{"compound": "antimony orthophosphate (SbPO4)", "space_group": "No. 11", "method": "r2SCAN+D4", "cell volume per atom [Å^3/atom]": 13.6}
{"compound": "GaMgLiH6", "space_group": "No. 102", "method": "r²SCAN", "cell volume per atom [Å^3/atom]": 9.0}
{"compound": "technetium(III) bromide (TcBr3)", "space_group": "No. 167", "measured": "TcBr3 (Pmmn): volume = 26.39 Å³/atom (149 K, diffraction)", "method": "r2SCAN+rVV10", "cell volume per atom [Å^3/atom]": 24.5}
{"compound": "Mn2LiAs2", "space_group": "No. 139", "method": "r²SCAN", "cell volume per atom [Å^3/atom]": 18.7}
{"compound": "Ir6Os3Gd2B6", "space_group": "No. 191", "method": "r²SCAN", "cell volume per atom [Å^3/atom]": 13.8}
{"compound": "thallous borohydride (TlBH4)", "space_group": "No. 216", "method": "r²SCAN", "cell volume per atom [Å^3/atom]": 13.0}
{"compound": "YTa2N2", "space_group": "R-3m", "method": "r²SCAN", "cell volume per atom [Å^3/atom]": 13.5}
{"compound": "TiZrGe", "space_group": "No. 139", "method": "GGA-PBE", "cell volume per atom [Å^3/atom]": 18.2}
{"compound": "ThHoSe2", "space_group": "No. 166", "method": "r²SCAN", "cell volume per atom [Å^3/atom]": 24.7}
{"compound": "NiSi3P4", "space_group": "Pmn21", "measured": "NiSi3P4 (I-42m): volume = 17.22 Å³/atom (diffraction)", "method": "GGA-PBE", "cell volume per atom [Å^3/atom]": 17.7}
{"compound": "ErPtAs", "space_group": "P63mc", "method": "GGA-PBE", "cell volume per atom [Å^3/atom]": 20.0}
{"compound": "Ti3V2Sn3", "space_group": "P63/mcm", "method": "r²SCAN", "cell volume per atom [Å^3/atom]": 18.2}